Computed values

[PBEsol] α-MnSO4, -2.4% biaxial strain in the (001) plane: volume = 11.7 Å³/atom [measured: unstrained MnSO4 (Cmcm): volume = 12.09 Å³/atom (diffraction)]
[LDA] Na4GaBr5 in C2/m: volume = 25.2 Å³/atom
[revTPSS] In2GaP2As in I4mm: volume = 20.1 Å³/atom
[r2SCAN] MnIrP in P-62m: volume = 13.7 Å³/atom
[rVV10] MnPt2Al in Cmmm, #65 (remark: not the ground state): volume = 15.1 Å³/atom
[r2SCAN] Ca2CrP3 in P-1, #2: volume = 20.5 Å³/atom
[r2SCAN] TiFeAs in P-62m, #189: volume = 13.3 Å³/atom
[HISS] V6MnCo in Cmmm, #65: volume = 11.9 Å³/atom
[PET-OMat-S (machine-learned potential)] MoPt4Ni3 in I4/mmm, #139, at 6 GPa: volume = 13.5 Å³/atom
[PBEsol] Sr2SnTe5 in Cm, #8: volume = 34.5 Å³/atom
[rev-vdW-DF2] Pd2Se3 in R-3m, #166: volume = 19.6 Å³/atom
[r2SCAN] PbZn4Te5 in R-3m, at 4 GPa: volume = 23.9 Å³/atom